First-principles data

[DD-RSH-CAM with spin-orbit coupling] Th2Se5 (space group Pbcn), on the r2SCAN structure: calculated band gap = 1.24 eV
[HSE06 with spin-orbit coupling] Cs₂Hg₃S₄ (space group Ibam), lattice parameters and atomic positions from r2SCAN+rVV10: calculated band gap = 2.89 eV; vs lab value: band gap 2.8 eV
[vdW-DF2] vacancy-ordered double perovskite Cs₂TeI₆: calculated band gap = 0.99 eV; vs lab value: optical gap 1.59 eV (approximate, UV-visible diffuse reflectance)
[DD-r²SCANH with spin-orbit coupling] Cs₃Sb₂Br₉ (space group P3̄m1), lattice parameters and atomic positions from r2SCAN+rVV10: calculated band gap = 2.91 eV; vs lab value: optical gap 2.52 eV (powder, absorption edge)
[an optimally tuned hybrid with spin-orbit coupling] perovskite BaZrS3 (space group Pnma), on the r2SCAN+rVV10 structure: calculated band gap = 1.97 eV; vs lab value: band gap 1.96 eV (orthorhombic perovskite, single crystal, 80 K, photoluminescence)
[HSE06 with spin-orbit coupling] La₂ZrS₅ (space group Pnma), at the r²SCAN equilibrium geometry: calculated band gap = 1.85 eV
[an optimally tuned hybrid with spin-orbit coupling] GaF3 (space group R-3c), on the r2SCAN structure: calculated band gap = 10.88 eV; vs lab value: band gap 9.8 eV
[HSE06+D3] Y₂Mo₄O₁₅ (space group P2₁/c) (remark: D3 may have made this false): calculated band gap = 4.96 eV; vs lab value: band gap 3.5 eV (monoclinic, powder, UV-vis diffuse reflectance)
[revPBE] LiInS2 (space group Pna21): calculated band gap = 2.24 eV; vs lab value: band gap 3.72 eV (orthorhombic wurtzite-type (beta-NaFeO2 type), single crystal, 80 K, optical absorption edge)
[HISS] pyrochlore Sn₂Ta₂O₇, at the r²SCAN equilibrium geometry: calculated band gap = 2.66 eV
[revPBE+D3] CsDyCdSe₃ (space group Cmcm) (remark: 4f levels left out): calculated band gap = 2.23 eV; vs lab value: band gap 2.57 eV (single crystal, (010) face)
[QSGW with the vertex] SnP₂S₆ (space group R3), lattice parameters and atomic positions from r2SCAN+rVV10: calculated band gap = 2.57 eV; vs lab value: band gap 2.3 eV (layered rhombohedral R3, single crystal, UV-Vis-NIR transmission)
[revPBE] brannerite-type MgV2O6 (space group C2/m) (remark: it relaxed far from the starting structure): calculated band gap = 2.53 eV
[r²SCANh] 3R-ZrCl₂: calculated band gap = 1.50 eV
[G₀W₀@r²SCAN] CaAlSiN3 (space group Cc), on the r2SCAN structure: calculated band gap = 5.63 eV; vs lab value: CaAlSiN3 (Cmc21): optical gap 5.3 eV (powder, absorption edge, approximate, diffuse reflection)
[HSE06] Mn3Al2Si3O12 (space group Ia-3d): calculated band gap = 5.38 eV
[r²SCAN0] DyFeO₃ orthoferrite (remark: 4f levels left out): calculated band gap = 5.13 eV; vs lab value: DyFeO3 (Pnma): band gap 2.1 eV (nanostructure)
[DD-RSH-CAM with spin-orbit coupling] Tl₂Hg₃S₄ (space group C2/c), lattice parameters and atomic positions from r2SCAN+rVV10: calculated band gap = 2.37 eV; vs lab value: optical gap 2.05 eV (at an unstated temperature)
[revPBE] Ag2CrO4 (space group Pnma) (remark: it relaxed far from the starting structure): calculated band gap = 1.95 eV; vs lab value: band gap 1.74 eV (orthorhombic, powder, UV-vis diffuse reflectance)
[QSGW] KAsSe2 (space group Cc), on the r2SCAN+rVV10 structure: calculated band gap = 3.38 eV
[B3LYP] perovskite LaScO₃: calculated band gap = 6.06 eV; vs lab value: band gap 6.0 eV (onset of optical conductivity)
[DD-RSH-CAM with spin-orbit coupling] rhombohedral CsGeBr₃, lattice parameters and atomic positions from r2SCAN+rVV10: calculated band gap = 1.98 eV
[HSEsol] CsErZnSe₃ (space group Cmcm) (remark: 4f levels left out): calculated band gap = 2.97 eV; vs lab value: optical gap 2.56 eV (for the face normal to the 10.9 Å axis, at an unstated temperature, by optical absorption, on a single crystal)
[r²SCAN0] monoclinic GaTe (space group C2/m): calculated band gap = 2.75 eV; vs lab value: band gap 1.8 eV (layered, 0 K)
[LC-ωPBE] rock salt AgCl (space group Fm3̄m), at the r²SCAN equilibrium geometry: calculated band gap = 7.59 eV; vs lab value: band gap 3.2 eV (indirect)
[CAM-B3LYP] CsCl-type TlBr, lattice parameters and atomic positions from r2SCAN+rVV10: calculated band gap = 5.01 eV; vs lab value: band gap 2.68 eV (CsCl type)
[r²SCAN0] monoclinic WO3 (space group P21/c): calculated band gap = 4.03 eV; vs lab value: band gap 2.8 eV (approximate)
[HISS] Sr₂ZnSn₂OS₆ (space group P4̄2₁m), at the r²SCAN equilibrium geometry: calculated band gap = 3.67 eV; vs lab value: band gap 3.52 eV
[r2SCAN] antifluorite Rb₂O: calculated band gap = 1.82 eV
[r²SCANh] CsCl-type CsAu (space group Pm3̄m), at the r²SCAN equilibrium geometry: calculated band gap = 1.60 eV; vs lab value: optical gap 2.6 eV (CsCl type, 298 K)
[HSE06] 2H-MoSe₂ (space group P6₃/mmc), lattice parameters and atomic positions from r2SCAN+rVV10: calculated band gap = 1.39 eV; vs lab value: band gap 1.1 eV (2H, indirect, bulk)
[G₀W₀@r²SCAN, plus r²SCAN's shift by spin-orbit coupling] KSb₅S₈ (space group Pc), lattice parameters and atomic positions from r2SCAN+rVV10: calculated band gap = 2.28 eV; vs lab value: optical gap 1.82 eV (crystalline)